DFT results

1. Ru$_5$V$_3$ (Pbam, no. 55): PBEsol density of states within about 0.4 eV of the Fermi energy 0.602 states/eV per atom, VRH shear modulus G 125.0 GPa, E$_{VRH}$ 327.5 GPa, polycrystalline Poisson's ratio ν (Hill average) 0.310, polycrystalline longitudinal elastic wave velocity v$_l$ 6.632 km/s, polycrystalline shear wave velocity 3.482 km/s
2. Ga$_3$PtNb$_2$ (10$\bar{1}$0) surface (P6$_3$/mmc, no. 194), film 4.5 angstroms in thickness: r²SCAN γ$_{surf}$ 1.80 J/m^2
3. In$_2$MgSeSTe$_2$ (P1, no. 1): PET-OMat-S (machine-learned potential) VRH shear modulus G 14.09 GPa, E$_{VRH}$ 35.55 GPa, highest Γ-point phonon frequency of the simulation cell 301.8 cm^-1, formation energy referenced to the C2 phases of MgIn$_2$Se$_2$Te$_2$ and MgIn$_2$S$_2$Te$_2$ 0.148 meV/atom, polycrystalline Poisson's ratio ν (Hill average) 0.262, polycrystalline longitudinal elastic wave velocity v$_l$ 3.103 km/s
4. SrBa$_2$Ge$_6$ (Immm, no. 71), La$_{\mathrm{Sr}}$ defect, site fraction 1/4: WC density of states within about 0.4 eV of the Fermi energy 0.283 states/eV per atom
5. ordered Ga$_{0.2}$Al$_{0.8}$P$_{0.2}$As$_{0.8}$ (100) surface (Imm2, no. 44), film 8.0 angstroms in thickness: AM05 VBM depth below vacuum 5.24 eV
6. TaMgN$_2$ (I4$_1$/amd, no. 141), C$_{\mathrm{N}}$ defect, site fraction 1/16: HSE06 density of states within about 0.4 eV of the Fermi energy 0.144 states/eV per atom
7. Sn$_4$Ti$_7$ (C2/m, no. 12), Ga$_{\mathrm{Sn}}$ defect (10-fold site), site fraction 1/12: r²SCAN density of states within about 0.4 eV of the Fermi energy 0.941 states/eV per atom
8. double perovskite IrLuBa$_2$O$_6$, neutral Lu$_{\mathrm{Ba}}$ defect, 30-atom cell, μ$_i$ = μ$_i$(pure element): r²SCAN (remark: doubtful) ΔE$_f$ -0.17 eV
9. ordered PbS$_{0.8}$Te$_{0.2}$ (Immm, no. 71): r²SCAN calculated E$_g$ (direct) 0.480 eV
10. L12 Pt$_3$Mn: PBEsol+DMFT largest paramagnetic-state d-shell local moment at long times 3.961 μB, largest equal-time local magnetic moment of any d shell 4.066 μB
11. SnS (tin monosulfide) (P2$_1$2$_1$2$_1$, no. 19), (010) face, film 14.8 angstroms in thickness: r²SCAN calculated VBM–CBM gap 1.32 eV; vs observed: bulk SnS (orthorhombic (GeS-type, Pnma)): band gap = 1.16 eV (single crystal, 20 K, x-polarised optical absorption)
12. Zn$_4$Ba$_3$Si$_4$ (C2/m, no. 12): HSE06 density of states within about 0.4 eV of the Fermi energy 0.224 states/eV per atom